DFT results

crystal	space group	experiment	functional	remark	result
Ag4GaTe5	I4/m	-	r2SCAN+rVV10	-	resistivity times mean free path along worst axis 17.2 ×10⁻¹⁶ Ω m²
Ba2ZnGa4Si3	P-4m2	-	r²SCAN	-	nearest neighbours (Ga–Si) 2.57 Å; nearest neighbours (Zn–Ga) 2.63 Å; nearest neighbours (Ba–Zn) 3.39 Å
CoSbSe	Pmn21	-	r²SCAN	-	nearest neighbours (Co–Se) 2.40 Å; nearest neighbours (Co–Sb) 2.49 Å
K3Sm2DyS6	C2/m	-	r2SCAN+rVV10	4f levels left out	theoretical band gap 2.6 eV
C6H12MnN8O4	P-1	-	r2SCAN+rVV10	-	bulk modulus 20 GPa
TbZn2PN4	I-42m	-	HSE	4f levels left out	theoretical least direct gap 4.11 eV
YSc3P4	Cmmm	-	r²SCAN	-	shear modulus 67.5 GPa; Young's modulus 165 GPa; Poisson ratio 0.22; density 3.64 g/cm³; hydrostatic bulk modulus 98.3 GPa; universal anisotropy index 0.31
La2YAu2Zn2Si4	Immm	-	r²SCAN	-	interband ε2 (0.5 eV) 38; interband ε2 (0.75 eV) 28; interband ε2 (1 eV) 21; interband ε2 (1.25 eV) 17; interband ε2 (1.5 eV) 18; interband ε2 (2 eV) 17
Pd3Cu3B	Fd-3m	volume = 12.33 Å³/atom (293 K, diffraction)	r²SCAN	-	volume 12 Å³ per atom
Sc6Te3Se2S	C2/m	-	HSE	-	theoretical band gap 0.0 eV
Sr4Ir2Zn3	C2/m	-	r²SCAN	-	interband ε2 (0.5 eV) 59; interband ε2 (0.75 eV) 44; interband ε2 (1 eV) 28; interband ε2 (1.25 eV) 19; interband ε2 (1.5 eV) 16; interband ε2 (2 eV) 11
CH7ClCuN2O6	Pnma	-	r2SCAN+U+rVV10	-	formation energy -0.5 eV per atom
SrIn2SnBi2	Pmc21	-	HSE	-	theoretical band gap 0.0 eV
Li2USnSe4	P2/m	-	HSE	-	theoretical band gap 1.2 eV
CaLa3Fe4O12	Pm	-	r2SCAN+U	-	states at the Fermi level per eV per atom of its element (Ca 3d) 0.006; states at the Fermi level per eV per atom of its element (La 5d) 0.007; states at the Fermi level per eV per atom of its element (La 4f) 0.005; states at the Fermi level per eV per atom of its element (Fe 3d) 0.18; states at the Fermi level per eV per atom of its element (O 2p) 0.15
Ag6AuZn5	Immm	-	r²SCAN	-	states at the Fermi level 0.27 per eV per atom